EAM (force field) gives TaW2Mo [Pm, No. 6] a lowest optical phonon at the zone centre (negative if imaginary) of 106.2 cm⁻¹.
hybrid DFT (HSE06) gives half-Heusler TiPtGe [F-43m, No. 216] (+1% uniaxial strain along [111]) a computed band gap of 1.6 eV.
DFT (r2SCAN) predicts that Rb2HgGeSe4 [I-42m, No. 121] has a mean electronic relative permittivity of 5.253 and a long-wavelength refractive index (mean over directions) of 2.292.
DFT-PBEsol gives BaSbBiO6 [P312, No. 149] a bulk modulus of 83 GPa.
DFT (LDA) predicts that BiSCl [P3m1, No. 156] (on the lattice of BiSBr) has a computed smallest direct gap of 1.558 eV. Experiment gives unstrained BiSCl (Pnma) a band gap of 1.9 eV (powder).
DFT (r2SCAN) predicts that ZrSi3Ge4 [R3m, No. 160] has a density of 4.195 g/cm³, a mean distance to the nearest neighbour of 2.430 Å, a lattice constant a of 3.960 Å, a lattice constant c of 40.74 Å and a mean distance from the Zr site to its 4 nearest neighbours of 2.643 Å.
MACE-MPA-0 (machine-learned potential) predicts that Y4LiZn [P4/mmm, No. 123] has a bulk modulus of 35 GPa.
DFT-PBEsol predicts that Fr2CsAuF6 [Fm-3m, No. 225] (remark: without LO-TO splitting) has a highest zone-center phonon frequency of 449 cm-1.
M06-SX predicts that CsInI2 [R-3m, No. 166] has a computed band gap of 3.2 eV.
DFT-PBEsol gives delta′-NbN [P63/mmc, No. 194] (-0.5% biaxial strain in the (11-20) plane) a lowest optical phonon at the zone centre (negative if imaginary) of 177.8 cm⁻¹.
WC gives Nb3W2Mo4 [P-3m1, No. 164] (remark: doubtful) a density of states within about 0.2 eV of the Fermi level of 0.554 states/eV per atom.
DFT-PBEsol gives La2GaAl2Ge [P-6m2, No. 187] (+0.5% biaxial strain in the (0001) plane) (remark: without LO-TO splitting) a highest zone-center phonon frequency of 340 cm-1.